When Ba2TlInBr5Cl (space group P1) is calculated with GGA-PBEsol, the isotropic aggregate V_S is 0.888 km/s and the θ_D from the mean sound velocity is 87.48 K.
When Ti2MoNi (space group P4/mmm) is calculated with WC, the D(E) averaged from about 0.2 eV below to about 0.2 eV above E_F is 0.921 states/eV per atom and the Fermi-surface average of v_F is 2.949 10⁵ m/s.
We ran PET-OMat-S (machine-learned potential) on tetragonal Ti3ReAu2 (space group P4/mmm) and found that its average volume per atom is 16.6 Å3/atom.
We ran HSE on orthorhombic Pb3Sn2Se2Te3 (space group Imm2) and found that its calculated band gap E_g is 0.44 eV.
We ran HSE on ZrNb3N4 (space group Pm-3m) and found that its D(E) averaged from about 0.4 eV below to about 0.4 eV above E_F is 0.386 states/eV per atom.
When hexagonal Mg4IrCuGe2 (space group P-6m2) is calculated with GGA-PBEsol, the average volume per atom is 17.1 Å3/atom.
When rhombohedral CsLi2As (space group R-3m) is calculated with MACE-MPA-0 (machine-learned potential), the elastic tensor component C44 is 6.25 GPa and the Poisson's ratio (Voigt–Reuss–Hill average) is 0.224.
When tetragonal ordered Sc0.25Ga0.25Al0.5N (space group P-42m) (+0.5% isotropic strain within the (001) plane) is calculated with GGA-PBEsol, the lowest optical phonon frequency at Γ (imaginary shown as negative) is 205.7 cm^-1, the average lattice thermal conductivity at room temperature is 64.38 W/mK, the lattice thermal conductivity perpendicular to the c axis at room temperature is 65.43 W/mK, the κ_L along the c axis at room temperature is 62.28 W/mK and the average κ_L at room temperature (isotopically pure) is 65.90 W/mK.
Measurements on TiO2 (Pnma) at ambient pressure find a volume of 11.43 Å³/atom (diffraction). When ramsdellite TiO2 (at 10 gigapascals) is calculated with HSE, the average volume per atom is 10.3 Å3/atom.
We ran r²SCAN on tetragonal ordered AgBr0.2I0.8 (space group I4/mmm) (-2% isotropic strain within the (110) plane) and found that its average volume per atom is 27.4 Å3/atom.
When trigonal MgScHf (space group P3m1) is calculated with HSE, the incompressibility is 63 GPa.
We ran vdW-DF-C09 on trigonal Mo2RuAl9 (space group P312) and found that its D(E) averaged from about 0.4 eV below to about 0.4 eV above E_F is 0.395 states/eV per atom.
We ran optPBE-vdW on stannite-type Cu2HgGeS4 (strained +3.38% in shear between [001] and [110]) (remark: without LO-TO splitting) and found that its top zone-centre optical mode is 343 cm^-1.
We ran r2SCANh+SOC on monoclinic Cd2HgSe2Te (space group Cm) and found that its calculated band gap E_g is 0.71 eV.
When As3PTe6 (space group Pm) is calculated with HSE06+D3(BJ), the formation energy per atom is 0.05 eV/atom.
When cubic In4AsBi3 (space group P-43m) is calculated with HSE, the average volume per atom is 35.7 Å3/atom.
We ran PET-OMat-S+D3(BJ) (machine-learned potential) on tetragonal CuGa3As2Te2 (space group P-4m2) (remark: without LO-TO splitting) and found that its top zone-centre optical mode is 256 cm^-1.
We ran PET-OMat-S (machine-learned potential) on tetragonal ZnNiP (space group I4/mmm) and found that its formation energy per atom is -0.33 eV/atom.
When monoclinic Sr2ScSbO6 (space group C2/m) is calculated with TASK, the m_e* is 0.57 m_0.
We ran GGA-PBEsol on monoclinic MgCdZnSe2S (space group C2) and found that its ε_s is 9.2.
We ran HLE16 on rhombohedral CdInGaSiO6 (space group R3) and found that its m_e* is 0.30 m_0.
We ran LDA on tetragonal MoIr (space group P4/mmm) and found that its resistivity–mean free path product in the basal plane is 6.717 10⁻¹⁶ Ω m² and its c-axis resistivity scaling figure of merit (ρ_0λ) is 8.448 10⁻¹⁶ Ω m².
We ran HSE on orthorhombic BeMg2ZnSeTe3 (space group Amm2) (remark: without LO-TO splitting) and found that its top zone-centre optical mode is 451 cm^-1.
When monoclinic Cd2MgHg2ZnS6 (space group Cm) is calculated with r²SCAN (remark: doubtful), the relative permittivity ε_r (electronic contribution, averaged over directions) is 5.928 and the directionally averaged long-wavelength refractive index is 2.435.
When tetragonal Y4Cu4O4SSe3 (space group P4mm) is calculated with GGA-PBEsol, the θ_D from the mean sound velocity is 344.3 K.
We ran r²SCAN on GdPdZn2Al (space group Imm2) and found that its speed of sound (longitudinal, polycrystalline) is 4.103 km/s, its isotropic aggregate V_S is 1.841 km/s and its θ_D from the mean sound velocity is 234.0 K.
We ran vdW-DF-cx on tetragonal Au2ZnGeS4 (space group I-42m) and found that its lowest optical phonon frequency at Γ (imaginary shown as negative) is -39.68 cm^-1.
We ran PET-MAD-S 1.6 (machine-learned potential) on monoclinic LiAuP2 (space group C2/m) (remark: without LO-TO splitting) and found that its top zone-centre optical mode is 469 cm^-1.
We ran r²SCAN on rhombohedral CaMnF6 (space group R-3m) (at the lattice parameters of SrMnF6) (remark: without LO-TO splitting) and found that its top zone-centre optical mode is 614 cm^-1.
When Sn2PbGeSe8 (space group P2/m) is calculated with LDA (remark: doubtful: it includes the strain energy of another functional's geometry), the ΔE_mix vs. P2/m Sn3GeSe8 and P2/m Pb3GeSe8 is 27.31 meV/atom.
We ran PET-OMat-S (machine-learned potential) on rhombohedral Au4SiP (space group R-3m) and found that its average volume per atom is 18.7 Å3/atom.
We ran WC on HfTiVN3 (space group P3m1) (+1.6% biaxial strain in the (0001) plane) and found that its average volume per atom is 10.0 Å3/atom.